{"compound": "La1 O6 Sc2 Y1", "space_group": "P-3m1", "method": "RPBE", "calculated band-gap energy [eV]": 3.34}
{"compound": "Sn2Ge2Se3Te", "space_group": "Pm", "system": "+2.25% shear strain between [010] and [001]", "method": "GW (G0W0 from PBE)", "calculated band-gap energy [eV]": 0.81}
{"compound": "Cd2As2O7 (cadmium diarsenate)", "space_group": "C2/m", "system": "on the lattice of Mg2As2O7", "method": "DFT-PBEsol", "calculated band-gap energy [eV]": 1.91}
{"compound": "C1 N3 Ti4", "space_group": "Cmmm", "system": "+1.2% uniaxial strain along [001]", "method": "DFT-PBE", "calculated band-gap energy [eV]": 0.00}
{"compound": "Ge1 O4 Ti1", "space_group": "Cmmm", "method": "MS2", "calculated band-gap energy [eV]": 1.58}
{"compound": "macedonite (lead titanium oxide)", "method": "DFT-PBEsol", "calculated band-gap energy [eV]": 1.72}
{"compound": "Nb1 O8 Ti1 V2", "space_group": "Cmm2", "system": "+3.38% shear strain between [001] and [100]", "method": "DFT-PBE", "calculated band-gap energy [eV]": 0.00}
{"compound": "ordered Si0.5Ge0.5", "space_group": "Pmma", "measured": "Si0.5Ge0.5 (alloy, amorphous): optical gap 1.43 eV (film, hydrogenated a-Si,Ge:H, about 50 at.% Ge, magnetron sputtered, Tauc plot)", "method": "HSE06@PBE", "calculated band-gap energy [eV]": 0.90}
{"compound": "In2Al2PBi3", "space_group": "Pmm2", "system": "-2.4% biaxial strain in the (010) plane", "method": "DFT (LDA)", "calculated band-gap energy [eV]": 0.00}
{"compound": "N2 O1 Si1 Ti1", "space_group": "Cc", "method": "DFT (r2SCAN)", "calculated band-gap energy [eV]": 2.87}
{"compound": "Sn5Ge3O8", "space_group": "Cm", "system": "at 1.5 GPa", "method": "r2SCAN+rVV10", "calculated band-gap energy [eV]": 1.52}
{"compound": "CdP2 (cadmium diphosphide)", "space_group": "I4_122", "system": "on the lattice of CdAs2", "measured": "unstrained CdP2 (phase not stated): band gap 2.02 eV", "method": "revPBE", "calculated band-gap energy [eV]": 0.39}
{"compound": "Bi4 Ge1 Te7", "space_group": "P-3m1", "measured": "band gap 0.17 eV (layered, alternating Bi2Te3 quintuple and GeBi2Te4 septuple layers, PbBi4Te7 type, single crystal, 23 K, ARPES)", "method": "HSE06@PBE", "calculated band-gap energy [eV]": 0.65}
{"compound": "ordered W0.25Mo0.75S0.5Se1.5", "space_group": "Cm", "method": "HSE06+D3(BJ)-ATM", "calculated band-gap energy [eV]": 1.33}
{"compound": "Hf2 O6 Sn1", "space_group": "P-3m1", "method": "DFT-PBE", "calculated band-gap energy [eV]": 2.68}
{"compound": "ordered InP0.375As0.625", "space_group": "Pm", "system": "Pm order with 46% unlike pairs", "method": "DFT (r2SCAN)", "calculated band-gap energy [eV]": 0.39}